As measured, Mn2V2O7 (phase not stated) has an electron affinity of 3.9 eV (intrinsically n-doped film, UPS and optical gap). When thortveitite-type manganese(II) pyrovanadate(110) surface (15.3 Å film) is calculated with r2SCAN meta-GGA, the CBM depth below vacuum is 5.0 eV.
When CuPt-ordered In0.5Ga0.5As(11-20) surface in R3m, No. 160 (12.5 Å film) is calculated with HSE06 hybrid DFT, the CBM depth below vacuum is 3.9 eV.
In experiments on CdTe (F-43m), the electron affinity is 4.28 eV. We ran revPBE+D3 on cadmium(II) telluride(110) surface (6.8 Å film) and found that its CBM depth below vacuum is 3.3 eV.
When ordered Hg0.5Cd0.5Se(11-20) surface in P3m1, No. 156 (6.6 Å film) is calculated with RPBE, the CBM depth below vacuum is 4.2 eV.